{"formula": "H4MnO2Br2", "sg": "C2/m", "xc": "RPBE", "magnetic moment per atom [Bohr magnetons per atom]": 0.56}
{"formula": "GaGeTe", "sg": "R-3m", "case": "sheet, 1 layer", "xc": "SevenNet-0+D3(BJ) (machine-learned potential)", "ΔH_f [eV per atom]": -0.18}
{"formula": "HfPtS2Se2", "sg": "Pm", "case": "sheet, 1 layer", "xc": "r²SCAN+D3(BJ)", "ΔH_f [eV per atom]": -0.94}
{"formula": "In2GaN3", "sg": "P63mc", "xc": "PBEsol", "calculated energy of the lowest unoccupied state relative to the highest occupied state [eV]": 0.046}
{"formula": "KLaTi2O6", "sg": "I-42m", "xc": "PBEsol", "remark": "doubtful", "effective mass of electrons [m₀]": 1.02}
{"formula": "α-BiFeO3", "xc": "SevenNet-0 (machine-learned potential)", "remark": "not the ground state", "mean atomic volume [Å3/atom]": 12.9, "observed": "volume 12.48 Å³/atom (diffraction)"}
{"formula": "Hf2NbN3", "sg": "Immm", "case": "(001) facet, 9.5 Å film", "xc": "PBEsol", "average nearest-neighbor distance [Å]": 2.165, "distance between the top and bottom atomic planes of the slab [Å]": 7.810, "minimum atomic pair distance r_min [Å]": 2.122}
{"formula": "CrI2Cl", "case": "two-dimensional crystal", "xc": "MACE-MPA-0 (machine-learned potential)", "remark": "doubtful: the cell and its end members may not have kept one structure", "enthalpy of mixing from the two-dimensional end members CrCl3 and CrI3 of the same structure type [meV/atom]": 23.96}
{"formula": "KAlF4", "sg": "I-4m2", "case": "(100) facet, 11.0 Å film", "xc": "PBE+D3(BJ)", "surface energy [J/m2]": 0.35}
{"formula": "L10 AuAg", "sg": "P4/mmm", "case": "(110) facet, 10.3 Å film", "xc": "PBE", "remark": "doubtful", "minimum atomic pair distance r_min [Å]": 2.880}
{"formula": "TaNbC2", "sg": "P-6m2", "xc": "PBE", "ΔH_f [eV per atom]": -0.22}
{"formula": "Co4SiGe3", "sg": "Im-3m", "xc": "PBEsol", "electronic density of states near the Fermi level (within about 0.4 eV) [states/eV per atom]": 0.688, "degree of spin polarisation around E_F [%]": -31.57, "maximum local spin moment [Bohr magnetons]": 0.625, "mixing energy relative to CoSi and CoGe in the Pm-3m structure [meV/atom]": 26.17}